Simulation summary

MS-B86bl predicts that UCu2As2 (P-3m1) has a mean atomic volume of 18.2 A^3/atom.

rev-vdW-DF2 predicts that Cd3Hg5O8 (P1) (at 6 GPa) has a mean atomic volume of 14.0 A^3/atom.

PET-OMat-S (machine-learned potential) gives LaLuAl2O6 (P-3m1) (pressure: 20 GPa) a mean atomic volume of 11.3 A^3/atom.

PET-MAD-S 1.6 (machine-learned potential) gives Ca2N2I (C2/c) a mean atomic volume of 20.3 A^3/atom.

Experimentally, C12H12O4 (C2/m) has a volume of 9.20 Å³/atom (293 K, diffraction). optB88-vdW gives C12H12O4 (C2/m) a mean atomic volume of 8.5 A^3/atom.

AM05 predicts that Fe5MnSi2 (P-4m2) has a mean atomic volume of 10.5 A^3/atom.

PET-MAD-S 1.6+D3(BJ) (machine-learned potential) predicts that CCl3F3Ge (C2/m) has a mean atomic volume of 21.4 A^3/atom.

DFT (PBEsol) gives SrNbNO2 (Ima2) a mean atomic volume of 13.2 A^3/atom.

Experiment gives C32H26N2O4 (P-1) a volume of 8.84 Å³/atom (150 K, diffraction). HSE06+D3(BJ) predicts that C32H26N2O4 (P-1) (remark: doubtful: the cell isn't fully relaxed) has a mean atomic volume of 8.8 A^3/atom.

MACE-MPA-0 (machine-learned potential) gives Hf3Zr2VN6 (P3m1) (biaxial ε_∥ = +1%, (0001) plane) a mean atomic volume of 11.6 A^3/atom.

r²SCAN+rVV10+SOC predicts that AgZnIn2 (R-3m) has a mean atomic volume of 20.1 A^3/atom.

r²SCAN+rVV10 gives WPd4 (I4/m) a mean atomic volume of 14.6 A^3/atom.

DFT (PBEsol) gives Mn2PtAl3 (Pmmm) (two-up, two-down spin sequence) a mean atomic volume of 12.9 A^3/atom.

DFT (r2SCAN) predicts that NbCo4Mo5 (P4/mmm) has a mean atomic volume of 14.1 A^3/atom.

DFT (r2SCAN) gives CuIn3As2Se2 (P-4m2) a mean atomic volume of 26.6 A^3/atom.

DFT (r2SCAN) predicts that In3O (P6322) has a mean atomic volume of 21.0 A^3/atom.